DFT results

AlCl3 in C2/m, two-dimensional crystal, 4 layers / r2SCAN+D4 / theoretical band gap: 5.94 eV
Ga2AsSb in P3m1 / DFT (r2SCAN) / lattice constant a: 4.164 Å / lattice constant c: 6.877 Å
kyawthuite (BiSbO4), Pb-on-Bi substitution, 25% Pb / DFT-PBE / net spin moment of the cell: 1 μB / largest spin moment on one atom: 0.226 μB
Se in P3121, Sb on a lattice site, 1 in 27 / PBE+D3(BJ) / lattice constant a: 4.054 Å / lattice constant c: 5.143 Å / mean distance from the doped site to its 2 nearest neighbours: 2.662 Å / change in volume per atom: -0.463 %
CuO in P42/mmc, (1 0 1) surface, 10.1 Å film / DFT-PBE / work function: 5.60 eV [observed: CuO (tenorite, C2/c): work function = 5.3 eV]
Ga3Te2Se in Cm, two-dimensional crystal, 1 layer / HSE06@PBE / theoretical smallest direct gap: 2.216 eV [observed: Ga3Te2Se (alloy, C2/m): band gap = 1.78 eV (nanostructure, room-temperature photoluminescence)]
1T-PtSe2 in P-3m1 / SevenNet-l3i5 (machine-learned potential) (remark: doubtful: it includes the strain energy of another functional's geometry) / formation energy: -0.36 eV per atom
BSbO4 in I41/amd / B3LYP / theoretical gap between filled and empty levels: 3.691 eV
eta-AuSn4 in Ccce, (0 0 1) surface, 6.7 Å film / DFT-PBEsol / surface energy: 0.69 J/m²
InSb in P3m1, Zn-on-In substitution, 1 in 18 / DFT-PBEsol / lattice constant a: 4.573 Å / lattice constant c: 7.523 Å / mean distance from the doped site to its 4 nearest neighbours: 2.639 Å / change in volume per atom: -1.882 %
Li9Bi2Sb in Immm, (0 0 1) surface, 14.0 Å film / HSE06@PBE / theoretical band gap: 1.28 eV
InGaAlP3 in P3m1, Sn-on-Ga substitution, 1 in 4 / DFT-PBE / lattice constant a: 4.037 Å / lattice constant c: 9.858 Å / mean distance from the doped site to its 4 nearest neighbours: 2.575 Å / change in volume per atom: 2.435 %
Bi2Sb2SeTe5 in Cm, neutral Sb vacancy (next to 3 Se and 3 Te), 30-atom cell / DFT (LDA) (remark: doubtful) / net spin moment of the cell: 0.002 μB / largest spin moment on one atom: 0.000 μB
CoFe in R-3m, (10-10) surface, 5.0 Å film / DFT-PBEsol / largest spin moment on one atom: 2.827 μB
MnBr2, Li-on-Mn substitution in a sheet, 25% Li / LDA (VWN) / net spin moment of the cell: 14 μB / largest spin moment on one atom: 4.186 μB
LaAlO3 in Imma, Zn-on-Al substitution, 1 in 8 / PBE+D3(BJ) (remark: doubtful: it includes the strain energy of another functional's geometry) / substitution energy: 6.40 eV
TaNbN2 in P-6m2, (11-20) surface, 4.4 Å film / MACE-MPA-0 (machine-learned potential) / surface energy: 2.22 J/m²
FePd in R-3m / MACE-MPA-0 (machine-learned potential) / elastic constant C44: 54.04 GPa / Poisson's ratio (Hill average): 0.327 / longitudinal speed of sound in a polycrystal: 5.103 km/s / transverse speed of sound in a polycrystal: 2.589 km/s / elastic Debye temperature: 357.7 K
RuIr3Ni2Si3 in P3m1, Al-on-Ir substitution (next to 3 Ni, 1 Ru and 6 Si), 1 in 12 / DFT-PBEsol / substitution energy: 0.63 eV
SnSi2Ge3 in P3m1, Bi substituting for Ge (next to 4 Si), 1 in 12 / DFT-PBE / density of states within about 0.4 eV of the Fermi level: 0.156 states/eV per atom
Mn2IrCoGe2 in P-6m2, (11-20) surface, 4.1 Å film / DFT-PBEsol / surface energy: 1.72 J/m²
CdZn3S2Te2 in Cmm2, Ga-on-Zn substitution (site 2 of 2), under -2% of biaxial strain in the (010) plane ({100} on the underlying tetragonal axes), 8.33% Ga / DFT-PBEsol (remark: doubtful) / mean distance from the doped site to its 4 nearest neighbours: 2.553 Å
Ti, (0001) slab, about 14 Å thick, with Ag for the outermost Ti / revPBE / work function: 3.58 eV
GaBNSb in P3m1, (11-20) surface, 5.2 Å film / PET-OMAD-S (machine-learned potential) / surface energy: 0.42 J/m²